First-principles data

A-La2O3 | r2SCAN | surface energy weighted by Wulff facet area fractions: 0.79 J/m² | ECS flatness: 1.07 | crystal elongation from the Wulff construction: 1 | Wulff crystal sphericity: 0.87 | formation energy E_f of 5 nm NPs: -3.571 eV/atom
RaPaN2 (R-3m), (10-17) surface | r2SCAN | work function Φ: 2.24 eV
KNa3Th2P4 (P-3m1, #164) | HSE06 | calculated band gap: 1.75 eV
Mg2AlTaO6 (R3, #146) | r2SCAN | static relative permittivity: 13.3
surface of H2N–Si–CH2–Si–H dimers at an applied strain of +2% | VASP (PBE, initial state) | Si 2p CLS (right atom): -0.04 eV
NC–Si(NH)–O–Si–H surface dimer under +1.5% strain | PBE | strain and steric energy penalty: 0.98 eV per dimer
full-Heusler LuNi2Sn | r2SCAN | ρ: 10.70 g cm⁻³ | decomposition energy (negative if stable): 33 meV per atom | cohesive energy: 4.70 eV/atom | density of states at the Fermi level: 0.59 per eV per atom
Y2CI2 (P-3m1, #164) | HSE06 | E_f: -1.15 eV/atom
Zr2Be2I (P-6m2, #187) | r2SCAN | E_f: -0.40 eV/atom
TmCuGa3 (I4mm, #107) | r2SCAN (remark: 4f levels left out) | calculated band gap: 0.00 eV
TiCu2 (P6/mmm, #191) | r2SCAN | V/N: 15.3 Å³ per atom
AlSb (110) (F-43m, #216) | DD-RSH-CAM, with the vacuum from r²SCAN+rVV10 | DD-RSH-CAM ionization potential: 5.22 eV | electron affinity (EA) from the DD-RSH-CAM hybrid functional: 3.42 eV; vs measured: ionisation energy = 5.15 eV (single crystal, (110) face, photoelectric threshold), electron affinity = 3.6 eV ((110) face, photoelectric threshold minus the band gap)
LaWN3 (100) (Pna21, #33) | r²SCAN+rVV10 | E_surf: 1.81 J/m²
Sc2Co3Cu (R-3m, #166) | r2SCAN | net spin moment: 0.56 μB/atom
SnS doped with sodium (10^19.95 cm⁻³) and antimony (10^19.8 cm⁻³) at a growth temperature of 375 °C and an anion share of 1 | VASP (PBEsol with hybrid band edges) | log₁₀ of the valence-band hole concentration in cm⁻³: 19.42 | acceptor ionization energy: 0.00140 eV | log₁₀ of the solute saturation concentration in cm⁻³: 20.12 | supersaturation Δμ: -0.0411 eV
Na3TaCl2F6 (P21), (001) surface, another cut | r²SCAN+rVV10 | E_surf: 0.14 J/m²